r²SCAN+rVV10 predicts that CsCo2Se2 [No. 139] has a calculated Eg of 0.00 eV.
DFT-r2SCAN gives Rb2TcI6 [No. 225] a magnetisation μ_0M computed with the r²SCAN functional of 0.00 T.
r²SCAN+rVV10 gives ScTeI [No. 156] a cell volume per atom of 33.3 Å^3/atom.
DFT-r2SCAN predicts that NaCu2GeO4 [No. 121] has a formation energy from the elements of -1.32 eV atom⁻¹.
DFT-HSE06 gives CuIn2AsTe2 [I-4m2] a calculated smallest direct gap of 0.60 eV, a density of 5.78 g/cm3 and an energy above the convex hull of competing phases of 2 meV atom⁻¹.
DFT-HSE06 gives ZnCl2 [No. 33] a calculated smallest direct gap of 5.64 eV.
r²SCAN+U+rVV10 predicts that Mn3W2Br12 [No. 10] has a cell volume per atom of 28.7 Å^3/atom.
r²SCAN+rVV10 predicts that Cu2Mn3Te4 [P-42m] has a formation energy from the elements of -0.34 eV atom⁻¹.
DFT-r2SCAN gives TaBe2B6 [P63/mmc] a density of 6.18 g/cm3, an atomization energy per atom of 5.97 eV atom⁻¹ and a density of states at the Fermi energy of 0.22 per eV per atom.
DFT-r2SCAN predicts that Gd5Sn3 [No. 193] has a highest magnetic moment on any atom of 7.39 μ_B, a volume magnetization μ0M of 1.87 T, a magnitude of the spin polarization at the Fermi level of 82 % and an E(lowest non-FM order) − E(FM) of 60 meV per magnetic atom.
DFT-PBE gives NaCrTe2 [Fd-3m] a highest magnetic moment on any atom of 3.12 μ_B, a volume magnetization μ0M of 0.33 T and an E(lowest non-FM order) − E(FM) of 34 meV per magnetic atom. In experiments on NaCrTe2 (P-3m1), the saturation moment per atom is 0.65 μB (single crystal, in a saturating field, 2 K, SQUID magnetometry).
DFT-r2SCAN gives wurtzite CdO a cell volume per atom of 16.2 Å^3/atom. In the lab, CdO (Fm-3m) shows a volume of 12.94 Å³/atom (diffraction).
DFT-HSE06 predicts that ordered LiGa0.4Al0.6O2 [No. 12] has a calculated Eg of 7.08 eV.
DFT-PBE predicts that YCoIrB2 [No. 22] has a bulk modulus B0 of 183 GPa.
DFT-r2SCAN predicts that CeNi2Si2 [No. 139] has a magnetic moment per atom of 0.10 Bohr magnetons per atom.
DFT-HSE06 predicts that La2BiSb [No. 166] has a calculated Eg of 0.00 eV.
r²SCAN+rVV10 gives Mn2PtBe2 [No. 139] a calculated Eg of 0.00 eV.
DFT-r2SCAN predicts that BeB2O4 [No. 9] (spin-paired calculation) has a formation energy from the elements of -2.67 eV atom⁻¹.
DFT-r2SCAN gives PbTa2O6 [No. 35] a formation energy from the elements of -2.72 eV atom⁻¹.
DFT-r2SCAN gives Tl2SrMoO5 [I4mm] a cell volume per atom of 17.9 Å^3/atom.
DFT-r2SCAN predicts that CaEuAs [R3m] has a formation energy from the elements of -1.04 eV atom⁻¹.
r²SCAN+rVV10 predicts that MgIn2S4 [No. 227] has a calculated Eg of 2.17 eV.
DFT-HSE06 predicts that Rb2BiTaO6 [No. 225] has a calculated smallest direct gap of 1.79 eV.
r²SCAN+rVV10 predicts that Zr3O5(SO4) [P-3] has a magnetic moment per atom of 0.00 Bohr magnetons per atom.